DFT results

CuRb₂Te₂ (C2/m); r²SCAN+rVV10; cell volume per atom 36 Å3/atom
ordered Ba₀.₅Sr₀.₅Sn₂ (F4̄3m); r2SCAN; cell volume per atom 32 Å3/atom
Fe₂CoKBr₈ (P1); r²SCAN+U+rVV10; cell volume per atom 30 Å3/atom
Na₃I₂Br (I4/mmm); r²SCAN+rVV10; cell volume per atom 31 Å3/atom
Ag3AuTe2 (Ibam); r²SCAN+rVV10; cell volume per atom 24 Å3/atom [lab value: Ag3AuTe2 (I4132): volume 23.37 Å³/atom (diffraction)]
AuSiTe (C2/m); r²SCAN+rVV10; cell volume per atom 24 Å3/atom
Ir₄CoCr₃ (I4/mmm); r2SCAN; cell volume per atom 13 Å3/atom
KCe2Ag3S6 (C2/m); r²SCAN+rVV10; cell volume per atom 23 Å3/atom
RuAg₂TlCl₆ (R3̄); r²SCAN+rVV10; cell volume per atom 26 Å3/atom
Cu₂LiF₅ (Cmcm); r2SCAN; cell volume per atom 12 Å3/atom
C₁₀H₈O₆Pb (C2/c); r²SCAN+rVV10; cell volume per atom 10 Å3/atom
C₈H₃Cl₃N₂O₂ (P1̄); r²SCAN+rVV10; cell volume per atom 13 Å3/atom [lab value: volume 13.38 Å³/atom (174 K, diffraction)]